Computed values

MnFeCoPd (space group Amm2, orthorhombic); PBE; lattice parameter a: 4.188 Å; b-axis length: 5.995 Å; lattice constant c: 8.484 Å; ρ: 8.611 g/cm³; mean distance to the closest neighbouring atom: 2.526 Å
WSeTe (space group P63mc, hexagonal), -0.75% biaxial strain in the (0001) plane; PBE+D3(BJ); lattice parameter a: 3.362 Å; lattice constant c: 13.28 Å; ρ: 9.977 g/cm³; mean distance to the closest neighbouring atom: 2.598 Å; smallest first-neighbour distance of tellurium: 2.714 Å; first-shell Te bond distance (max.): 2.714 Å
CoCu3Al8 (space group C2, monoclinic), +1% biaxial strain in the (001) plane; PBEsol; lattice parameter a: 7.642 Å; b-axis length: 6.030 Å; lattice constant c: 7.627 Å; ρ: 4.511 g/cm³; mean distance to the closest neighbouring atom: 2.453 Å; smallest first-neighbour distance of aluminum: 2.452 Å
CuAu-ordered Ga2AsSb (space group P-4m2), +1.5% uniaxial strain along [001]; PBE; lattice parameter a: 4.214 Å; lattice constant c: 6.069 Å; ρ: 5.181 g/cm³; mean distance to the closest neighbouring atom: 2.568 Å; smallest first-neighbour distance of antimony: 2.657 Å; first-shell Sb bond distance (max.): 2.657 Å
SnS2 (space group Fd-3m, cubic), -0.8% uniaxial strain along [111]; PBEsol; lattice parameter a: 10.34 Å; ρ: 4.398 g/cm³; mean distance to the closest neighbouring atom: 2.569 Å; smallest first-neighbour distance of tin: 2.566 Å; first-shell Sn bond distance (max.): 2.574 Å; strain averaged over the two transverse directions: 0.140 % [lab value: unstrained SnS2 (α): density = 4.5 g/cm³]
PdAu (space group R-3m), +1.2% uniaxial strain along [1-100]; PBE; lattice parameter a: 2.903 Å; lattice constant c: 13.93 Å; ρ: 15.00 g/cm³; mean distance to the closest neighbouring atom: 2.857 Å; smallest first-neighbour distance of palladium: 2.857 Å; first-shell Pd bond distance (max.): 2.903 Å
ordered W0.25Mo0.75S2 (space group Imm2, orthorhombic), -0.75% uniaxial strain along [100]; PBE+D3(BJ); lattice parameter a: 3.126 Å; b-axis length: 24.19 Å; lattice constant c: 5.465 Å; ρ: 5.852 g/cm³; mean distance to the closest neighbouring atom: 2.397 Å; smallest first-neighbour distance of sulfur: 2.395 Å
PdCo5 (space group P-6m2, hexagonal), +2.4% biaxial strain in the (11-20) plane; PBE; lattice parameter a: 2.606 Å; lattice constant c: 12.60 Å; ρ: 9.182 g/cm³; mean distance to the closest neighbouring atom: 2.487 Å; smallest first-neighbour distance of palladium: 2.526 Å; first-shell Pd bond distance (max.): 2.733 Å
Mg3ZnO4 (space group Pm-3m), -1.5% uniaxial strain along [111]; PBE; lattice parameter a: 4.260 Å; ρ: 4.347 g/cm³; mean distance to the closest neighbouring atom: 2.130 Å; smallest first-neighbour distance of magnesium: 2.130 Å; first-shell Mg bond distance (max.): 2.130 Å; strain averaged over the two transverse directions: 0.289 %
Mo3Nb3Al2C4 (space group P-3m1, trigonal), -0.5% uniaxial strain along [11-20]; PBE; lattice parameter a: 3.080 Å; lattice constant c: 18.94 Å; ρ: 7.157 g/cm³; mean distance to the closest neighbouring atom: 2.259 Å; smallest first-neighbour distance of aluminum: 2.801 Å; first-shell Al bond distance (max.): 3.080 Å
Sn5SiGe6 (space group P3m1, trigonal), +2% biaxial strain in the (11-20) plane; PBEsol; lattice parameter a: 4.274 Å; lattice constant c: 21.60 Å; ρ: 5.228 g/cm³; mean distance to the closest neighbouring atom: 2.578 Å; smallest first-neighbour distance of silicon: 2.541 Å; first-shell Si bond distance (max.): 2.626 Å
Ba3VRh2O9 (space group P63/mmc); PBE+U; lattice parameter a: 5.713 Å; lattice constant c: 14.25 Å
IrPtSi2 (space group Pmn21, orthorhombic); r²SCAN; lattice parameter a: 3.549 Å; b-axis length: 5.449 Å; lattice constant c: 6.052 Å; ρ: 12.59 g/cm³; mean distance to the closest neighbouring atom: 2.403 Å
Hf2ZrTiN4 (space group P2/m, monoclinic); PBEsol; lattice parameter a: 5.445 Å; b-axis length: 3.153 Å; lattice constant c: 5.450 Å; ρ: 10.40 g/cm³; mean distance to the closest neighbouring atom: 2.213 Å; angle β between the conventional lattice vectors a and c: 109.6 degrees
TaNbMo2As4 (space group Pm, monoclinic), -3.6% biaxial strain in the (001) plane; PBE; lattice parameter a: 5.898 Å; b-axis length: 3.331 Å; lattice constant c: 6.767 Å; ρ: 9.562 g/cm³; mean distance to the closest neighbouring atom: 2.536 Å; smallest first-neighbour distance of tantalum: 2.557 Å
wurtzite MgO (space group P63mc, hexagonal); PBEsol; lattice parameter a: 3.301 Å; lattice constant c: 5.016 Å; ρ: 2.828 g/cm³; mean distance to the closest neighbouring atom: 1.974 Å; smallest first-neighbour distance of oxygen: 1.974 Å; first-shell O bond distance (max.): 1.992 Å [lab value: MgO (periclase, Fm-3m): density = 3.58 g/cm³ (298 K)]
alpha-Bi2SeO5 (space group Aem2), -4.5% biaxial strain in the (100) plane; r2SCAN+D3(BJ); lattice parameter a: 11.83 Å; b-axis length: 15.54 Å; lattice constant c: 5.236 Å; ρ: 7.962 g/cm³; mean distance to the closest neighbouring atom: 1.919 Å; smallest first-neighbour distance of oxygen: 1.704 Å [lab value: Bi2SeO5 (Aem2): a = 11.425, b = 16.244, c = 5.487 Å (293 K, diffraction, on the paper's own axes)]
Fe6ZnSi (space group P2/m, monoclinic), +1.6% uniaxial strain along [100]; PBE; lattice parameter a: 2.558 Å; b-axis length: 7.704 Å; lattice constant c: 4.972 Å; ρ: 7.471 g/cm³; mean distance to the closest neighbouring atom: 2.436 Å; smallest first-neighbour distance of zinc: 2.468 Å
ordered In0.5Ga0.5N (space group R-3m, rhombohedral), at 16 GPa; PBEsol; lattice parameter a: 3.066 Å; lattice constant c: 15.11 Å; ρ: 8.604 g/cm³; mean distance to the closest neighbouring atom: 2.139 Å; smallest first-neighbour distance of gallium: 2.103 Å; first-shell Ga bond distance (max.): 2.103 Å
TiTa2NbC4 (space group Cm), +3% biaxial strain in the (010) plane; PBEsol; lattice parameter a: 10.66 Å; b-axis length: 3.071 Å; lattice constant c: 5.563 Å; ρ: 10.20 g/cm³; mean distance to the closest neighbouring atom: 2.213 Å; smallest first-neighbour distance of titanium: 2.203 Å
GdFeO3 (space group Pm-3m, cubic), at 20 GPa; PBEsol; lattice parameter a: 3.644 Å; ρ: 8.960 g/cm³; mean distance to the closest neighbouring atom: 1.973 Å; average distance from the Gd site to its 12 nearest neighbors: 2.577 Å [lab value: GdFeO3 (orthorhombic perovskite, Pnma) at ambient pressure: density = 7.52 g/cm³]
CuAu-I ordered In0.5Ga0.5As, +1.5% uniaxial strain along [110]; PBE; lattice parameter a: 4.237 Å; lattice constant c: 5.965 Å; ρ: 5.186 g/cm³; mean distance to the closest neighbouring atom: 2.561 Å; smallest first-neighbour distance of indium: 2.654 Å; first-shell In bond distance (max.): 2.654 Å
Ba2RuSnO6 (space group P4/mmm, tetragonal), +1% biaxial strain in the (001) plane; PBEsol; lattice parameter a: 4.052 Å; lattice constant c: 8.183 Å; ρ: 7.298 g/cm³; mean distance to the closest neighbouring atom: 2.182 Å; smallest first-neighbour distance of tin: 2.026 Å; first-shell Sn bond distance (max.): 2.084 Å
Ba2BiTaO6 (space group Pmm2, orthorhombic), +1.5% biaxial strain in the (001) plane; PBE; lattice parameter a: 4.140 Å; b-axis length: 8.162 Å; lattice constant c: 5.436 Å; ρ: 6.876 g/cm³; mean distance to the closest neighbouring atom: 2.139 Å; smallest first-neighbour distance of bismuth: 2.188 Å
CdInAlO4 (space group R3m, rhombohedral), +1% uniaxial strain along [11-20]; PBEsol; lattice parameter a: 3.319 Å; lattice constant c: 26.93 Å; ρ: 6.129 g/cm³; mean distance to the closest neighbouring atom: 1.996 Å; smallest first-neighbour distance of aluminum: 1.843 Å; first-shell Al bond distance (max.): 1.927 Å
CrFeCo4Ge2 (space group R-3m), -2% biaxial strain in the (0001) plane; PBEsol; lattice parameter a: 3.926 Å; lattice constant c: 19.86 Å; ρ: 9.186 g/cm³; mean distance to the closest neighbouring atom: 2.397 Å; smallest first-neighbour distance of germanium: 2.387 Å; first-shell Ge bond distance (max.): 2.832 Å
δ2-MoN, -1.5% biaxial strain in the (11-20) plane; PBE; lattice parameter a: 2.838 Å; lattice constant c: 5.600 Å; ρ: 9.226 g/cm³; mean distance to the closest neighbouring atom: 2.160 Å; smallest first-neighbour distance of molybdenum: 2.160 Å; first-shell Mo bond distance (max.): 2.166 Å [lab value: unstrained MoN (phase not stated): density = 9180 kg/m³]
antifluorite Rh2P; r²SCAN; lattice parameter a: 5.509 Å; ρ: 9.408 g/cm³; mean distance to the closest neighbouring atom: 2.385 Å [lab value: a = 5.51 Å (fluorite type), density = 9.13 g/cm³ (cubic)]
alpha-LiFeO2-type LiInO2, -3% biaxial strain in the (001) plane; PBEsol; lattice parameter a: 4.209 Å; lattice constant c: 9.864 Å; ρ: 5.844 g/cm³; mean distance to the closest neighbouring atom: 2.119 Å; smallest first-neighbour distance of lithium: 2.119 Å; first-shell Li bond distance (max.): 2.710 Å [lab value: unstrained LiInO2 (I41/amd): a = 4.312, c = 9.342 Å (single crystal, diffraction)]
LaGaO3 (space group Imma, orthorhombic), -0.8% biaxial strain in the (010) plane; PBEsol; lattice parameter a: 5.426 Å; b-axis length: 7.798 Å; lattice constant c: 5.493 Å; ρ: 7.335 g/cm³; mean distance to the closest neighbouring atom: 2.048 Å; smallest first-neighbour distance of gallium: 1.959 Å [lab value: unstrained LaGaO3 (perovskite, Pnma): density = 7.208 g/cm³ (from unit-cell volume)]
TlSbTe2 (space group R-3m, rhombohedral); PBE; lattice parameter a: 4.498 Å; lattice constant c: 23.83 Å; ρ: 6.937 g/cm³; mean distance to the closest neighbouring atom: 3.195 Å [lab value: a = 4.425, c = 23.302 Å (CsCl2I type), density = 7.26 g/cm³]
YAlO3 (space group R-3c); PBE; lattice parameter a: 5.297 Å; lattice constant c: 12.74 Å; ρ: 5.276 g/cm³; mean distance to the closest neighbouring atom: 1.973 Å [lab value: YAlO3 (Pnma): density = 5.37 g/cm³ (298 K, Ce-activated)]